First-principles data

orthorhombic AlSi4C4N [Pmc21] by HSE06 → calculated minimum direct band gap 3.80 eV
tetragonal CsBa2NiO4 [P4/mbm] by r²SCAN+U → calculated minimum direct band gap 1.45 eV, calculated Eg^SOC 1.36 eV
PtGeO4 [P2/m] by HSE06 → calculated minimum direct band gap 1.41 eV
tetragonal CaLaBC2 [I4mm] by HSE06 → calculated minimum direct band gap 0.26 eV
monoclinic Ba3Pb2Be4Ti4O17 [C2] by HSE06 → calculated minimum direct band gap 3.71 eV, calculated Eg^SOC 3.57 eV
trigonal InZrSe3 [P-3m1] by HSE06 → calculated minimum direct band gap 1.58 eV
ZnAs6 [Cm] by HSE06 → calculated minimum direct band gap 0.64 eV, ρ_calc 4.46 g/cc, energy above the convex hull of competing phases 61 meV/atom
Ba3MgTiWO9 [P63mc] by HSE06 → calculated minimum direct band gap 4.44 eV, calculated Eg^SOC 4.38 eV, ρ_calc 6.55 g/cc, energy above the convex hull of competing phases 5 meV/atom
tetragonal Al4SnSb2Te [I-4] by HSE06 → calculated minimum direct band gap 1.49 eV
monoclinic palladium diselenide by HSE06 → calculated minimum direct band gap 0.75 eV, calculated Eg^SOC 0.70 eV [lab value: PdSe2 (layered pentagonal, Pbca): band gap = 0.5 eV (optical transmission and reflection)]
Li5SbO5 [C2/m] by PBE0 → calculated minimum direct band gap 6.16 eV, ρ_calc 3.71 g/cc, energy above the convex hull of competing phases -20 meV/atom
rhombohedral TiSn3O6 [R3] by HSE06 → calculated minimum direct band gap 2.52 eV, calculated Eg^SOC 2.46 eV